r2SCAN+rVV10 gives MgAlSiN3 (space group P21) a calculated electronic band gap of 4.77 eV.

HSE06+D3(BJ) gives ordered Sb2Te0.5Se2.5 (space group Cm) a calculated electronic band gap of 0.27 eV.

HSE06 hybrid DFT gives ZrPdAl (space group P63/mmc) (constrained to the ZrNiAl lattice) a calculated electronic band gap of 0.00 eV.

evGW0@PBEsol predicts that Be3CdZn2S6 (space group P3m1) has a calculated electronic band gap of 3.18 eV.

HSE06 hybrid DFT gives barium zirconate (space group Cmmm) a calculated electronic band gap of 4.62 eV. In experiments on BaZrO3 (cubic perovskite, Pm-3m), the band gap is 4.76 eV (UV-visible transmittance).

HSE06 hybrid DFT gives HfPtSi (space group F-43m) (at p = 2.5 GPa) a calculated electronic band gap of 1.87 eV.

BEEF-vdW predicts that CaRu2P2 (space group I4/mmm) has a calculated electronic band gap of 0.00 eV.

TM gives Ca3CuAl3Sn2 (space group P-62m) a calculated electronic band gap of 0.00 eV.